Calculated properties

| Formula | Symmetry | Case | Theory | Remark | Result | expt. |
|---|---|---|---|---|---|---|
| Ta3W2Ru | P4/mmm | (110) surface, 9.0 Å film | HSEsol | - | work function 4.83 eV | - |
| monoclinic GaIn5As2Sb4 | C2 | (100) surface, film thickness 6.7 Å | r2SCAN+D3(BJ)-ATM | - | electron affinity 4.43 eV | - |
| orthorhombic PtSi | Pnma | Na substituting for Si, 1 in 16 | HSE06 | - | density of states within about 0.4 eV of the Fermi level 0.179 states/eV per atom | - |
| WCo3 | I4/mmm | (100) surface, 8.9 Å film | PBEsol | - | net magnetic moment 0.33 μB per atom | - |
| monoclinic PtVS2Se2 | C2/m | - | rVV10 | - | lowest optical phonon at the zone centre (negative if imaginary) 62.27 cm⁻¹ | - |
| cubic perovskite ZrBaO3 | - | W-on-Zr substitution (W_Zr), 1-in-8 replacement | r2SCAN | - | calculated widest gap near the Fermi level 2.666 eV | undoped ZrBaO3 (perovskite, Pm-3m): band gap 5.0 eV (powder, optical spectroscopy) |
| orthorhombic Sc3Rh intermetallic | Pnma | (001) surface, film thickness 9.0 Å | PBEsol | - | density of states within about 0.2 eV of the Fermi level 1.129 states/eV per atom | - |
| cubic Cs2PoAt6 | Fm-3m | - | PBEsol | - | formation energy -0.91 eV per atom | - |
| orthorhombic Sc2Pt5Ge (scandium platinum germanide) | Pbam | Lu-on-Sc substitution (Lu_Sc), 1-in-8 replacement | r2SCAN | - | density of states within about 0.4 eV of the Fermi level 0.514 states/eV per atom | - |
| Ti8C5 | R-3m | Ge substituting for C (site 3 of 3), 1 in 10 | PET-MAD-S 1.6 (machine-learned potential) | - | substitution energy 4.21 eV | - |
| Cu2CdGeTe4 | I-42m | Rh substituting for Cd, 1 in 4 | r2SCAN+D3(BJ)-ATM | - | substitution energy 1.17 eV | - |
| tetragonal MgRh2Ni intermetallic | I-4m2 | (100) surface, film thickness 3.7 Å | HSE06 | doubtful: it includes the strain energy of another functional's geometry | surface energy 1.67 J/m² | - |
| hexagonal YRuP (yttrium ruthenium phosphide) | P-62m | - | r2SCAN+rVV10 | - | density of states within about 0.4 eV of the Fermi level 0.298 states/eV per atom | - |
| monoclinic CsGaS3 (cesium gallium sulfide) | P21/c | neutral Ga interstitial (Ga_i), 40-site supercell | DSH | doubtful | calculated widest gap near the Fermi level 2.374 eV | undoped CsGaS3 (P21/c): band gap 2.78 eV (powder, optical absorption edge) |
| tetragonal Ta2Co intermetallic | I4/mcm | In-on-Ta substitution (In_Ta), 1-in-16 replacement | PBEsol+DMFT | - | largest lasting moment of a d shell in the paramagnet 0.088 μB; largest instantaneous moment of a d shell 1.439 μB | - |
| rhombohedral In6GaN7 (indium gallium nitride) | R-3 | neutral H at an interstitial site (H_i), 28-atom cell, chemical potentials of the pure elements | PBEsol | - | formation energy 0.73 eV | - |
| rhombohedral HgCd5SbSe5 | R3 | dopants on nearby sites | r2SCAN | - | interaction energy of the pair (negative for attraction) -0.816 eV | - |
| MgZrPtAg | F-43m | Hf substituting for Zr, 1 in 8 | BEEF-vdW | - | density of states within about 0.4 eV of the Fermi level 0.653 states/eV per atom | - |
| rhombohedral CdZn6Te7 (cadmium zinc telluride) | R3m | neutral vacant Zn site (Va_Zn) (site 1 of 6), 42-atom cell, chemical potentials of the pure elements | PBEsol | - | formation energy 2.09 eV | - |
| monoclinic Mg2GeSiO6 | P21/c | (010) surface, film thickness 10.1 Å | PBEsol | - | ionization potential 6.39 eV | - |
| orthorhombic Sc6NiZn5 intermetallic | Cmmm | - | r2SCAN | - | lattice constant a 4.671 Å; lattice constant b 13.98 Å; lattice constant c 6.596 Å; density 5.051 g/cm³; mean distance to the nearest neighbour 2.818 Å; shortest distance between two atoms 2.780 Å | - |
| rhombohedral Ni6ZnAl8 intermetallic | R-3 | neutral antisite Ni on the Al sublattice (Ni_Al) (6-fold site), 60-site supercell | r2SCAN | - | density of states within about 0.4 eV of the Fermi level 0.378 states/eV per atom | - |
| K2Cd3SnP4 | Cm | (010) surface, 6.4 Å film | PBEsol | - | surface energy 0.54 J/m² | - |
| trigonal AgZnGa intermetallic | P3m1 | - | PET-MAD-S 1.6 (machine-learned potential) | - | elastic constant C44 20.04 GPa; Poisson's ratio (Hill average) 0.415; longitudinal speed of sound in a polycrystal 3.426 km/s; transverse speed of sound in a polycrystal 1.309 km/s; elastic Debye temperature 174.8 K | - |
| monoclinic CaNi2In2 intermetallic | C2/m | - | HSE12s | - | density of states within about 0.2 eV of the Fermi level 0.412 states/eV per atom | - |
| rhombohedral Sc2S3 (scandium sulfide) | R-3 | - | HSE06 | - | lattice constant a 6.421 Å; lattice constant c 18.29 Å | - |
| orthorhombic Cu2HgSnS4 (copper mercury tin sulfide) | Pmn21 | (010) surface, film thickness 13.4 Å | r2SCAN+SOC | doubtful: it includes the strain energy of another functional's geometry | surface energy 0.53 J/m² | - |
| rhombohedral NaLaTi2O6 (sodium lanthanum titanium oxide) | R3 | neutral antisite Ti on the La sublattice (Ti_La), 40-site supercell | LDA | - | calculated widest gap near the Fermi level 2.218 eV; calculated gap between filled and empty levels 0.259 eV | - |
| tetragonal HfTiZn2 intermetallic | P4/mmm | neutral antisite Ti on the Zn sublattice (Ti_Zn), 32-atom cell, chemical potentials of the pure elements | r2SCAN | - | formation energy 0.70 eV | - |
| rocksalt BiLu | - | Si-on-Bi substitution (Si_Bi), Si doping level: 12.5% | r2SCAN | - | lattice constant a 6.147 Å; mean distance from the doped site to its 6 nearest neighbours 2.921 Å; change in volume per atom -2.882 % | - |
| HfAu2Al | P63/mmc | (10-10) surface, 7.6 Å film | BEEF-vdW | - | work function 4.52 eV | - |
| monoclinic Li3H3N2 | Pm | neutral vacant N site (Va_N) (4-fold site), 32-atom cell, chemical potentials of the pure elements | PET-OMat-S+D3(BJ) (machine-learned potential) | - | formation energy 2.84 eV | - |